DFT results

Task: estimate the PBEsol result for BaSeS (Cmcm).
Answer: computed band gap 0.86 eV

Task: estimate the DD-RSH-CAM result for Cs3Ag3Sb2 (R-3m).
Answer: computed smallest direct gap 2.232 eV

Q: What does HSE06 give for Cr8HfTa3 (P-4m2, no. 115) (remark: without LO-TO splitting)?
A: The highest zone-center phonon frequency is 407 cm⁻¹.

Q: What does vdW-DF2 give for Hf3N4 (trihafnium tetranitride) (C2/m, no. 12) (-2.25% biaxial strain in the (001) plane)?
A: The volume is 13.4 Å³ per atom.
As measured, unstrained Hf3N4 (I-43d) has a volume of 10.75 Å³/atom (diffraction).

Task: estimate the PET-MAD-S 1.6+D3(BJ) (machine-learned potential) result for ordered Cs0.5Rb0.5I (P4/mmm, no. 123).
Answer: formation energy -1.96 eV per atom

Task: estimate the PBEsol+DMFT result for Rh3Ta (R-3m, no. 166).
Answer: largest lasting moment of a d shell in the paramagnet 0.054 μB, largest instantaneous moment of a d shell 1.264 μB and mass enhancement of the quasiparticles 1.131

Q: What does OFR2 give for C3NTa6 (R3, no. 146) (remark: doubtful: it includes the strain energy of another functional's geometry)?
A: The formation energy is -0.77 eV per atom.

Q: What does PBEsol give for Ge2In3RhZr3 (P-62m, no. 189)?
A: The lowest optical phonon at the zone centre (negative if imaginary) is 49.08 cm⁻¹.

Task: estimate the HSE06 result for vacancy-ordered double perovskite cesium tin(IV) bromide (Fm-3m, no. 225).
Answer: computed smallest direct gap 2.515 eV

Task: estimate the r2SCAN result for BaPt2Cd (R-3m) (remark: without LO-TO splitting).
Answer: highest zone-center phonon frequency 186 cm⁻¹

Task: estimate the r2SCAN+SOC result for Ba3V2O8 (barium orthovanadate) (R-3m, no. 166).
Answer: computed band gap 4.18 eV
Experiment gives it an optical gap of 4.0 eV (rhombohedral, fundamental absorption boundary, optical absorption).

Task: estimate the HSE06 result for Ag3Ni (C2/m, no. 12).
Answer: density of states within about 0.4 eV of the Fermi level 0.246 states/eV per atom and largest spin moment on one atom 1.008 μB

Q: What does mBJ give for BeHgSi2P4 (I-4)?
A: The computed band gap is 1.84 eV.

Task: estimate the r2SCANh result for Cd2InKSe4 (I-42m, no. 121).
Answer: volume 30.7 Å³ per atom

Q: What does LDA give for Al2RuTi (F-43m, no. 216)?
A: The volume is 13.8 Å³ per atom.

Q: What does PBEsol give for In3Y2Zn (Cm, no. 8)?
A: The density is 7.040 g/cm³, the mean distance to the nearest neighbour is 2.857 Å, the lattice constant a is 10.84 Å, the lattice constant b is 4.738 Å, the lattice constant c is 7.131 Å and the β of the conventional cell is 130.8 °.